1. vanadium dioxide(R): MACE-MPA-0 (machine-learned potential) (remark: doubtful: it relaxed to a cell whose proportions differ from the given one's by over 8%) volume 10.3 Å³ per atom [experimental value: volume = 9.77 Å³/atom (diffraction)]
2. t-barium tetrafluorostannate: PBE+D3(BJ) volume 17.6 Å³ per atom
3. NiAu [P4/mmm]: EAM (force field) (remark: doubtful: it relaxed to a cell whose proportions differ from the given one's by over 8%) volume 14.0 Å³ per atom
4. gallium aluminum arsenide Ga₂Al₃As₅ [R3m]: PBE volume 23.6 Å³ per atom
5. Mg₄SnSi₃N₈ [P3m1]: PBE volume 11.8 Å³ per atom
6. MgCdAlGa₃O₈ [R3m]: PBEsol volume 10.8 Å³ per atom
7. Zr₂SiGe₃ [Cm]: PBEsol volume 17.4 Å³ per atom
8. sodium bismuth oxide NaBiO₂ [P2₁/m]: PBE volume 19.1 Å³ per atom [experimental value: NaBiO2 (C2/c): volume = 15.60 Å³/atom (diffraction)]